First-principles data

1. KTaO2 (potassium tantalum oxide) (P6_3/mmc, No. 194), (0001) surface: r2SCAN meta-GGA (remark: may be polar) surface energy 1.88 J/m²
2. Rb2LiBiO3 (P213), temperature: 300: Boltzmann equation in PET-MAD, on a structure that the potential relaxed and DFT didn't mean lattice thermal conductivity at 300 K by the Boltzmann equation in a learned potential 1.15 W/(m K), lattice thermal conductivity in its best direction at 300 K by the Boltzmann equation in a learned potential 1.15 W/(m K), lattice thermal conductivity in its worst direction at 300 K by the Boltzmann equation in a learned potential 1.15 W/(m K), ratio of the best direction's lattice thermal conductivity to the worst's at 300 K by the Boltzmann equation in a learned potential 1.00, mean lattice thermal conductivity with one isotope of each element at 300 K by the Boltzmann equation in a learned potential 1.15 W/(m K), mean width of the phonons, as a share of their frequency, at 300 K by the Boltzmann equation in a learned potential 4.30 %
3. CuMg4O5 (copper magnesium oxide) (C2, No. 5): r2SCAN+U bulk modulus 166 GPa
4. NiAs-type vanadium monotelluride (P6_3/mmc, No. 194): r2SCANh volume 23.4 Å³ per atom [measured: volume 20.61 Å³/atom (diffraction)]
5. Ta4C3SCl (P3m1, No. 156): r2SCAN meta-GGA energy of formation -0.89 eV per atom
6. CaPt2Si2 (I4/mmm): r2SCAN meta-GGA bulk modulus 124 GPa
7. Sc4HfN5 (scandium hafnium nitride) (I4/m, No. 87): GGA-PBEsol net moment 0.00 μB per atom
8. Ti2Mo2CN3 (P63/mmc), spin-orbit: if heavy: linear response in r2SCAN electron-phonon coupling λ 0.44
9. intermetallic CaZr2MoIn2 (P4/mmm, No. 123): GGA-PBEsol volume 22.0 Å³ per atom
10. Ba2MgAsP(011) surface (Cmc2_1, No. 36): r2SCAN+rVV10 surface energy 0.71 J/m²
11. LiLuZnP2 (lithium lutetium zinc phosphide) (P3m1, No. 156): HSE06 hybrid DFT volume 18.0 Å³ per atom
12. Sr2OsMoO6 (strontium osmium molybdenum oxide) (P2_1/c, No. 14): r2SCAN+U energy of formation -2.39 eV per atom
13. Y4Si3 (yttrium silicide) (I-43d, No. 220), (411) surface: r2SCAN meta-GGA surface energy 1.43 J/m²
14. K2AgAuS2 (potassium silver gold sulfide) (C2/m, No. 12): r2SCANh volume 33.4 Å³ per atom
15. delafossite cuprous aluminate (R-3m, No. 166): PBEsol with ACBN0's U's mean U of the most electronegative anion's p shell by ACBN0 6.7 eV
16. GaGe2SbTe6 (P1, No. 1): r2SCAN+rVV10 shear modulus 14 GPa, Young's modulus 35 GPa
17. Sr6YAl(BO3)6 (R-3): r2SCAN meta-GGA shear modulus 50 GPa, Young's modulus 128 GPa
18. La2Be2SiO7 (C2/c, No. 15): HSE06 hybrid DFT calculated least direct gap 6.03 eV, calculated band gap with spin-orbit coupling 5.93 eV, density 5.28 g/cm³, energy above competing phases 32 meV/atom
19. Mn3Fe5O12 (manganese iron oxide) (R-3, No. 148): r2SCAN+U volume 10.5 Å³ per atom
20. U2Mn2C3 (C2/m): r2SCAN meta-GGA ratio of the second-greatest to the greatest of the three principal plasma energies 0.61, share of sunlight that a flat surface absorbs 41 %, transmittance of daylight through a film 10 nm thick 20 %, plasmonic quality −ε1/ε2 at 633 nm 0.01, reflectance at 633 nm 57 %, contrast of the reflectance between polarisations at 633 nm 12 points
21. ScAlN2 (scandium aluminum nitride) (R-3m, No. 166): r2SCAN+rVV10 net moment 0.00 μB per atom
22. MnScN2 (manganese scandium nitride) (C2/m, No. 12), (10-1) surface: r2SCAN meta-GGA surface energy 1.47 J/m²
23. Cs2RbAg2GaS4 (P2_1/c, No. 14): r2SCAN+rVV10 net moment 0.00 μB per atom
24. PdPS (Pbcn): HSE06+D3 volume 17.2 Å³ per atom
25. MoSb2 (molybdenum antimonide) (C2/m, No. 12): r2SCAN+rVV10 volume 21.2 Å³ per atom
26. intermetallic MoZn2 (P6_3/mmc, No. 194): r2SCAN meta-GGA logarithmic mean energy of the phonons that couple in r2SCAN 16.2 meV, London penetration depth without defects in r2SCAN 68 nm, coherence length without defects in r2SCAN 186 nm, spread of the superconducting gap over the Fermi surface in r2SCAN 37 %, product of λ and the phonons' mean square energy in r2SCAN 177 meV²
27. Ca2AgO3 (calcium silver oxide) (P-1, No. 2): r2SCAN meta-GGA energy of formation -2.20 eV per atom
28. BaSrTi2O6 (P4/mmm): G₀W₀@r2SCAN calculated excess of the least direct gap over the band gap by G0W0, before the exciton 0.22 eV
29. Ca3Al2As4 (calcium aluminum arsenide) (C2/c, No. 15): HSE06 hybrid DFT net moment 0.00 μB per atom
30. CuAl2 (P4/mmm): r2SCAN+rVV10 shear modulus 34 GPa, Young's modulus 93 GPa [measured: CuAl2 (I4/mcm): shear modulus 41.4 GPa (4.2 K, ultrasonic pulse-echo), Young's modulus 110 GPa]
31. yttrium monocarbide (C2/m, No. 12): r2SCAN meta-GGA energy of formation -0.38 eV per atom
32. Cu3Nb7O19 (copper niobium oxide) (C2, No. 5): r2SCAN+U net moment 0.00 μB per atom